DFT results

Compound  Symmetry  System  Theory  Remark  Result  experiment
rutile titanium(IV) oxide  -  -  MACE-MPA-0+D3(BJ) (machine-learned potential)  -  volume 10.5 Å³ per atom  volume = 10.41 Å³/atom (diffraction)
hexagonal BeSiAs2  P-6m2  -  GGA-PBE  -  density of states within about 0.2 eV of the Fermi level 0.496 states/eV per atom; mean Fermi velocity 6.862 10⁵ m/s  -
rhombohedral ordered HgSe0.25Te0.75  R-3m  -  GGA-PBE  doubtful  density of states within about 0.2 eV of the Fermi level 0.537 states/eV per atom  -
cubic perovskite strontium titanium trioxide  -  +3% biaxial strain in the (001) plane  GW (G0W0 from LDA)  -  theoretical smallest direct gap 3.562 eV  unstrained SrTiO3 (cubic perovskite, Pm-3m): smallest direct gap = 3.75 eV
orthorhombic HfWSiGe  Pmmm  -  PET-OMAD-S (machine-learned potential)  -  volume 16.1 Å³ per atom  -
CuCoAsO4  Cmcm  -  PBE+U  -  lattice constant a 5.650 Å; lattice constant b 8.809 Å; lattice constant c 6.461 Å  -
GaAlN2  Cm  Cm order with 50% unlike pairs  GGA-PBEsol  -  lattice constant a 11.55 Å; lattice constant b 3.147 Å; lattice constant c 7.457 Å; density 4.745 g/cm³; mean distance to the nearest neighbour 1.905 Å; β of the conventional cell 105.0 °  -
trigonal Ga3As2Sb  P3m1  +1% biaxial strain in the (0001) plane  GGA-PBE  -  strain normal to the (0001) plane -0.452 %  -
hexagonal WAl5  P6322  -  GGA-PBE  -  density of states within about 0.4 eV of the Fermi level 0.178 states/eV per atom  -
hexagonal MoReTe4  P-6m2  -  rVV10  -  density of states within about 0.2 eV of the Fermi level 0.581 states/eV per atom; spin polarisation near the Fermi level 21.94 %; largest spin moment on one atom 0.403 μB  -
orthorhombic InB3N2P2  Pmm2  -  PBE+D3(BJ)  -  formation energy 0.24 eV per atom  -
monoclinic In6Se7  P21/m  at 1 GPa  r²SCAN  doubtful: the gap is so narrow that the bands may be crossed or inverted  theoretical smallest direct gap 0.058 eV  In6Se7 (P21/m) at ambient pressure: smallest direct gap = 0.81 eV (20 K, microthermoreflectance)
monoclinic Ti2Si2N4SO  Cm  -1.5% biaxial strain in the (001) plane  MACE-MPA-0+D3(BJ) (machine-learned potential)  -  volume 12.6 Å³ per atom  -
rhombohedral Tl3BiSe3  R3m  -  SevenNet-l3i5 (machine-learned potential)  -  shear modulus (Hill average) 3.37 GPa; Young's modulus (Hill average) 9.16 GPa; elastic constant C11 17.58 GPa; elastic constant C12 8.03 GPa; elastic constant C13 8.51 GPa; elastic constant C33 12.40 GPa  -
Li8ZrO6  R-3  +5.4% shear strain between [11-20] and [1-100]  GGA-PBEsol  -  mean distance to the nearest neighbour 1.924 Å; shortest distance from Li to its first shell of neighbours 1.851 Å; longest distance from Li to its first shell of neighbours 2.656 Å  -
tetragonal Sc2ZnPb  P4/mmm  +4.5% uniaxial strain along [100]  GGA-PBEsol  -  lattice constant c 6.699 Å; density 7.311 g/cm³; mean distance to the nearest neighbour 2.957 Å; shortest distance from Zn to its first shell of neighbours 2.917 Å; longest distance from Zn to its first shell of neighbours 2.917 Å; mean transverse strain -2.211 %  -